Simulation summary

With HSE06, we obtain for layered LiO₂V a calculated band gap of 2.38 eV.
Measurements on Eu3In2P4 (Pnnm) find a = 6.699, b = 16.097, c = 4.271 Å (90 K, diffraction, on the paper's own axes). Calculations on Eu₃In₂P₄ in Pnnm with BLYP yield a length of lattice vector a of 6.935 angstrom, a lattice parameter b of 16.223 angstrom and a c of 4.383 angstrom.
Experimentally, NaMgF3 (Pnma) has a shear modulus of 46.7 GPa (single crystal, Brillouin spectroscopy). With vdW-DF2, we obtain for perovskite sodium magnesium fluoride in Pnma an effective isotropic shear modulus μ of 41.9 GPa, an isotropic Young's modulus of 105 GPa, a ν_iso of 0.255, an elastic modulus C11 of 135 GPa, an elastic modulus C12 of 41.6 GPa and an elastic modulus C13 of 49.1 GPa.
In experiments on YVO4 (I41/amd), a = 7.105, c = 6.29 Å (wakefieldite). With r2SCAN+rVV10, we obtain for YVO4 in I41/amd a length of lattice vector a of 7.104 angstrom and a c of 6.275 angstrom.
Calculations on rhombohedral boron carbide with PBEsol yield an ε_inf of 8.38.
When CaCl2 (Pnnm) is measured, a = 6.261, b = 6.429, c = 4.167 Å (298 K, X-ray powder diffraction, on the paper's own axes). Calculations on orthorhombic CaCl2 in Pnnm with rev-vdW-DF2 yield a length of lattice vector a of 6.173 angstrom, a lattice parameter b of 6.471 angstrom and a c of 4.127 angstrom.
Experimentally, LiCaAlF6 (P-31c) has a = 5.008, c = 9.643 Å. Calculations on lithium calcium aluminum fluoride (LiCAF) with PBE+D3 yield a length of lattice vector a of 5.034 angstrom and a c of 9.667 angstrom.
In the lab, RhGa (Pm-3m) shows a = 3.01 Å (CsCl type). Calculations on B2 RhGa in Pm-3m with revTPSS yield a length of lattice vector a of 2.994 angstrom.
When HoPO4 (I41/amd) is measured, a = 6.877, c = 6.018 Å (diffraction). Calculations on HoPO4 in I41/amd with B3LYP yield a length of lattice vector a of 6.925 angstrom and a c of 6.040 angstrom.
With r2SCANh, we obtain for AsCV₂ MAX phase a net magnetization of 0.00 μB per atom.
Measurements on Zn3P2 (P42/nmc) find a band gap of 1.51 eV (300 K). With r2SCANh, we obtain for alpha-zinc phosphide in P4₂/nmc (based on the r2SCAN crystal structure) a calculated band gap of 1.22 eV.
Measurements on AlSb (F-43m) find a zone-centre TO phonon of 319 cm⁻¹ (300 K). With rev-vdW-DF2, we obtain for AlSb in F-43m a zone-center TO phonon frequency of 307 cm⁻¹.
In the lab, Cs2CuNbSe4 (Fddd) shows a volume of 33.39 Å³/atom (293 K, diffraction). With LDA, we obtain for Cs₂CuNbSe₄ in Fddd an average volume per atom of 30.6 Å^3/atom.
In the lab, ScAlO3 (Pnma) shows a volume of 9.30 Å³/atom (293 K, diffraction). Calculations on orthorhombic perovskite scandium aluminate with BLYP yield an average volume per atom of 9.8 Å^3/atom.
With PBE0, we obtain for La₂O₂(SO₄) (lanthanum oxysulfate) in C2/c an average volume per atom of 13.8 Å^3/atom.
With HSE06, we obtain for double perovskite Ba₂CoO₆W (r2SCAN+U relaxed structure) (remark: on the structure from r²SCAN+U, of the electrons alone, at long wavelengths) an optical index n of 2.12 and a refractive index anisotropy (Δn) of 0.000.
Calculations on BaEu₂O₅Zn in Pnma with HSE06+D3 yield a ΔEf of -2.74 eV/atom.
Calculations on CdMoTeO₆ (cadmium telluromolybdate) in P4̄2₁m with LAK yield a ΔEf of -1.76 eV/atom.
Experimentally, BaF2 (Fm-3m) has a refractive index of 1.47 (transparent region). Calculations on cubic barium fluoride with B3LYP (remark: of the electrons alone, at long wavelengths) yield an optical index n of 1.47 and a refractive index anisotropy (Δn) of 0.000.
Experimentally, GeI2 (P-3m1) has a formation enthalpy of -77.83 kJ/mol (powder, 298 K, solution calorimetry). With SCAN, we obtain for CdI2-type germanium diiodide in P3̄m1 a ΔEf of -0.31 eV/atom.
Calculations on CaV₂O₆ (calcium metavanadate) in C2/m (based on the r2SCAN crystal structure) with HISS yield a calculated Eg (direct) of 5.31 eV.
Experiment gives BFe2O12P3 (P63/m) a volume of 11.49 Å³/atom (293 K, diffraction). With LDA, we obtain for BFe₂O₁₂P₃ in P6₃/m an average volume per atom of 11.2 Å^3/atom.
Experiment gives EuS (Fm-3m) a volume of 26.58 Å³/atom (diffraction). With revPBE, we obtain for rock-salt europium(II) sulfide an average volume per atom of 26.0 Å^3/atom.
With vdW-DF3-opt2, we obtain for chalcopyrite copper gallium telluride in I4̄2d an elastic modulus C33 of 71.1 GPa, an elastic modulus C44 of 32.6 GPa and an elastic modulus C66 of 32.8 GPa.